crystal, space group, case, experimental value, theory, result
Lu3AlO6, Ia-3, -, -, r2SCAN meta-GGA, energy of formation -3.60 eV/atom
YIrO5, C2/c, -, -, r2SCAN meta-GGA, energy of formation -1.68 eV/atom
PbRe2O6, R-3m, -, -, r2SCAN+rVV10, shear modulus 63 GPa; Young's modulus 160 GPa
TiCo4BeGa2, P4/mmm, -, -, r2SCAN meta-GGA, shear modulus 111 GPa; Young's modulus 274 GPa
Ca4ZrTiNb2O12, P-1, -, -, r2SCAN meta-GGA, "spin polarisation of the current, negative for the minority spin 95 %; lowest plasma frequency of any direction 1.28 eV; highest plasma frequency of any direction 2.47 eV; resistivity times mean free path 41.7 10⁻¹⁶ Ω m²; resistivity times mean free path, along the best axis 27.7 10⁻¹⁶ Ω m²; resistivity times mean free path, along the worst axis 83.9 10⁻¹⁶ Ω m²"
K3V5O14, P31m, -, -, r2SCAN meta-GGA, bulk modulus 44 GPa
Ag2AuSn5P6, I-42m, -, -, r2SCANh, volume 23.0 Å³/atom
Mg4PdAu3, Im-3m, -, -, "r2SCAN, from the optical spectrum", plasma energy of the free electrons 7.78 eV
MgZnO2, Pna21, (210) surface, -, r2SCAN meta-GGA, surface energy 1.34 J/m2
CuFeS2, I-42d, start: r²SCAN, band gap = 0.53 eV, G0W0 from r2SCAN, band gap by G0W0 from r2SCAN 0.87 eV; least direct gap within one spin by G0W0 from r2SCAN 1.06 eV; splitting of the conduction edge between the spins by G0W0 from r2SCAN 0.00 eV; splitting of the valence edge between the spins by G0W0 from r2SCAN 0.00 eV
2H-MoSe2, P6_3/mmc, wavelength: 1550, "refractive index = 4.22, size of the birefringence = 1.44 (layered, uniaxial, at 1550 nm, optically negative, spectroscopic ellipsometry)", "HSE06 with independent particles, at long wavelengths", long-wave refractive index by independent particles on HSE06's bands 3.47; long-wave birefringence by independent particles on HSE06's bands 0.757
YWO3N, P41, (001) surface, -, r2SCAN meta-GGA, surface energy 0.94 J/m2
Mg3GeSbN5, P2_1, -, -, "r2SCAN+rVV10 with the gap of HSE06, with independent particles", film's extinction coefficient k at 193 nm 0.77; film's refractive index n at 193 nm 2.55
SnGe2Te3, Cm, -, -, r2SCAN's bands fitted to HSE06's (with spin-orbit coupling), "band gap of the bands used, in HSE06 with spin-orbit coupling 0.55 eV"
InGaS2, R3m, -, -, HSE06 hybrid DFT, computed band gap 2.37 eV
ZnSe2O5, C2/c, -, -, HSE06 hybrid DFT, computed least direct gap 4.63 eV; computed band gap with spin-orbit coupling 4.52 eV
NH4AlGeO4, Pna2_1, -, -, HSE06 hybrid DFT, computed least direct gap 5.87 eV
MgAgSb (100), F-43m, -, -, r2SCAN meta-GGA, work function 4.12 eV
GeSb2, P-3m1, -, -, "r2SCAN+rVV10, from the Fermi surface", mean plasma frequency 6.40 eV
Cd3V2O8, P21/c, temperature: 300, -, Boltzmann equation in r2SCAN, "mean width of the phonons, as a share of their frequency, in r2SCAN at 300 K 7.6 %; share of the lattice thermal conductivity that is tunnelling between modes in r2SCAN at 300 K 59 %"
Cu3AsS4, Pmn21, -, "density = 4.45 g/cm³ (enargite, natural mineral)", r2SCAN meta-GGA, density 4.52 g/cm³; energy above competing phases 24 meV/atom; cohesive energy 3.58 eV/atom
ZrRh2Cd, Fm-3m, -, -, HSE06 hybrid DFT, computed band gap 0.00 eV
Li2PtH2, I4/mmm, -, -, r2SCAN meta-GGA, energy of formation -0.55 eV/atom
BeAl3As3Te (010), Pmn2_1, -, -, r2SCAN meta-GGA, ionization energy 5.41 eV
MgTiIr2, Fm-3m, -, -, r2SCAN meta-GGA, bulk modulus 215 GPa
Sc3RuN (210), Pm-3m, -, -, r2SCAN meta-GGA, surface energy 1.49 J/m2
Ag2ZnSiTe4, I-4, "temperature: 900, bands: hse06, carriers: holes, doping: 19", -, r2SCAN's bands fitted to HSE06's (with spin-orbit coupling), "band gap of the bands used, in HSE06 with spin-orbit coupling 1.38 eV"
HfTiSi2Te2, P4mm, -, -, r2SCAN+D4, bulk modulus 50 GPa
Mo4RuSi3, I4/mcm, -, -, r2SCAN meta-GGA, volume 14.0 Å³/atom
Ba2AuP, Fm-3m, "temperature: 600, carriers: holes, doping: 19", -, "AMSET, without screening, in r2SCAN with spin-orbit coupling", mobility of holes at 600 K by AMSET 33 cm²/(V s); Seebeck coefficient with 10¹⁹ holes per cm³ at 600 K by AMSET 471 μV/K; peak power factor with holes at 600 K by AMSET 71.7 μW/(cm K²)
OsRh3Be16Al4, P3m1, -, -, r2SCAN meta-GGA, resistivity at 300 K of a square wire 8 nm wide in r2SCAN 47.2 μΩ cm
HfTe5, Pmmn, -, -, HSE06 with spin-orbit coupling, band gap by HSE06 with spin-orbit coupling 0.00 eV; topological band gap by HSE06 0.00 eV